According to PBEsol, ordered CdS₀.₇₅Se₀.₂₅ (P3m1) (remark: without LO-TO splitting) has a highest zone-center phonon of 292 cm⁻¹.
At the LDA level, CdI2-type PtSe₂ (-2% uniaxial strain along [0001]) shows a volume of 19 Å³ per atom. Experimentally, unstrained PtSe2 (P-3m1) has a volume of 20.18 Å³/atom (diffraction).